PBE0 run on Mg3ZnO4 (space group P3m1), +3% biaxial strain in the (11-20) plane finished: theoretical direct band gap = 4.387 eV
LDA run on orthorhombic vanadium monoselenide (space group Cmcm), external pressure of 4 GPa finished: magnetic moment per atom = 0.00 Bohr magnetons per atom
PET-OMat-S (machine-learned potential) run on HfZrCN (space group Pm) finished: lowest Γ-point phonon frequency excluding acoustic modes (imaginary reported as negative) = 92.05 cm^-1
rev-vdW-DF2 run on PdCuNiSn (space group Pmn21) finished: formation enthalpy = -0.22 eV per atom
PBE+D3(BJ) run on indium nitride, (0001) biaxial strain, ε = +0.75% finished: volume per atom = 16.3 Å³ per atom; vs expt.: unstrained InN (P63mc): volume 15.39 Å³/atom (diffraction)
LDA run on B20 MnSi (space group P213), +3% biaxial strain in the (111) plane, other dimensions held finished: magnetic moment per atom = 0.79 Bohr magnetons per atom; vs expt.: unstrained MnSi (B20, P213): saturation moment per atom 0.2 μB (spontaneous moment per Mn; helimagnetic in zero field)
PBE0@PBE run on anatase-type tin dioxide, ε_[001] = +2%, uniaxial finished: theoretical direct band gap = 4.565 eV; vs expt.: unstrained SnO2 (P42/mnm): band gap 3.6 eV (bulk)
rev-vdW-DF2 run on In5Ga3S8 (space group P3m1) finished: formation enthalpy = -0.62 eV per atom
MACE-MPA-0 (machine-learned potential) run on orthorhombic MgLiP (space group Pnma) finished: formation enthalpy = -0.68 eV per atom
PBEsol run on NbFeSb (space group F-43m) finished: arithmetic mean of the Voigt and Reuss shear moduli = 87.18 GPa, VRH-averaged elastic modulus E = 225.9 GPa, C11 = 341.5 GPa, C12 = 105.2 GPa, C44 = 71.01 GPa
LDA (VWN) run on trigonal HgSiBi₂ (space group P3m1) finished: theoretical VBM–CBM gap = 0.00 eV
PBE run on NaInO2 (space group R-3m), at 5 GPa finished: cell parameter a = 3.238 Å, c = 16.21 Å, density = 5.747 g/cm3, nearest-neighbor distance averaged over all atoms = 2.260 Å, shortest center-to-vertex distance in the Na coordination polyhedron = 2.412 Å, longest Na bond length in the first coordination shell = 2.412 Å; vs expt.: NaInO2 (CsCl2I type, R-3m) at ambient pressure: a = 3.235, c = 16.35 Å